{"formula": "Cr4Zn2CO", "sg": "P-3m1", "xc": "DFT (PBEsol)", "remark": "not the ground state; doubtful", "frequency of the lowest Γ-point optical mode (negative values denote imaginary frequencies) [1/cm]": 87.32}
{"formula": "vanadium dioxide(R)", "xc": "LDA+SOC", "density of states within about 0.2 eV of the Fermi energy [states/eV per atom]": 0.665, "largest local spin magnetic moment μ_spin [μ_B]": 0.893, "maximum magnitude of the site-projected orbital moment [μ_B]": 0.019}
{"formula": "K2NiPbO4", "sg": "P2/m", "case": "spins alternating (010) planes", "xc": "GAM", "largest local spin magnetic moment μ_spin [μ_B]": 1.503}
{"formula": "LaLuH2O2S2", "sg": "Pm", "xc": "HLE16", "remark": "doubtful", "hole effective mass m_h* harmonically averaged over directions [m0]": 2.402}
{"formula": "perovskite MgGeO3", "sg": "Pnma", "xc": "MACE-MPA-0 (machine-learned potential)", "remark": "without LO-TO splitting", "maximum zone-center phonon frequency (no LO-TO splitting) [1/cm]": 708, "expt.": "MgGeO3 (R-3): highest zone-centre phonon = 722 cm⁻¹ (powder, Raman and infrared spectroscopy)"}
{"formula": "FeCo2Ni", "sg": "P4/mmm", "xc": "DFT (r2SCAN)", "density of states within about 0.2 eV of the Fermi energy [states/eV per atom]": 0.718, "⟨v_F⟩ [10⁵ m/s]": 4.263, "near-E_F spin polarization [%]": -65.59, "elastic stiffness coefficient c11 [GPa]": 219.1, "elastic stiffness coefficient c12 [GPa]": 227.7, "elastic stiffness coefficient c13 [GPa]": 172.0}
{"formula": "Co4CuSe8", "sg": "F-43m", "case": "+1% biaxial strain in the (111) plane, other dimensions held", "xc": "DFT (r2SCAN)", "density of states within about 0.4 eV of the Fermi energy [states/eV per atom]": 0.527, "E_strain [meV atom⁻¹]": 1.698, "mean in-plane normal stress in the tension-positive convention [GPa]": 1.526}
{"formula": "AgAu2Sb", "sg": "Pmmm", "xc": "SevenNet-l3i5 (machine-learned potential)", "remark": "doubtful: it relaxed to a cell whose proportions differ from the given one's by over 8%; without LO-TO splitting", "maximum zone-center phonon frequency (no LO-TO splitting) [1/cm]": 130}
{"formula": "CdAg3", "sg": "P63/mmc", "case": "-0.75% biaxial strain in the (0001) plane", "xc": "hybrid DFT (HSE06)", "density of states within about 0.2 eV of the Fermi energy [states/eV per atom]": 0.190}
{"formula": "Y2Mn2Ga2Si", "sg": "C2/m", "xc": "PET-OMat-S (machine-learned potential)", "remark": "without LO-TO splitting", "maximum zone-center phonon frequency (no LO-TO splitting) [1/cm]": 455}
{"formula": "Cu2HgSiS4", "sg": "I-42m", "xc": "hybrid DFT (HSE06)", "computed minimum vertical band gap [eV]": 1.668, "median optical transition energy [eV]": 6.421}
{"formula": "ZrB12", "sg": "Fm-3m", "case": "+2.4% biaxial strain in the (111) plane, other dimensions held", "xc": "DFT (r2SCAN)", "frequency of the lowest Γ-point optical mode (negative values denote imaginary frequencies) [1/cm]": 171.5}
{"formula": "LuTaN2", "sg": "P63/mmc", "xc": "PET-OMAD-S (machine-learned potential)", "elastic stiffness coefficient c44 [GPa]": 186.3, "Hill-averaged Poisson ratio": 0.210, "longitudinal wave velocity of the polycrystalline aggregate [km s⁻¹]": 5.772, "transverse acoustic velocity v_T in polycrystalline form [km s⁻¹]": 3.498, "elastic Debye temperature θ_D [K]": 513.6}
{"formula": "Na2Zn2GeSn", "sg": "P-6m2", "xc": "r2SCAN+SOC", "density of states within about 0.2 eV of the Fermi energy [states/eV per atom]": 0.316}
{"formula": "FePt2", "sg": "I41/amd", "case": "no spin", "xc": "HSE12s", "computed band-gap energy [eV]": 0.00}
{"formula": "Al8PAs3Sb4", "sg": "C2", "xc": "MACE-MPA-0 (machine-learned potential)", "G_VRH [GPa]": 30.39, "VRH-averaged elastic modulus E [GPa]": 78.61, "Hill-averaged Poisson ratio": 0.293, "empirically estimated Vickers hardness [GPa]": 4.590, "longitudinal wave velocity of the polycrystalline aggregate [km s⁻¹]": 5.194, "transverse acoustic velocity v_T in polycrystalline form [km s⁻¹]": 2.809}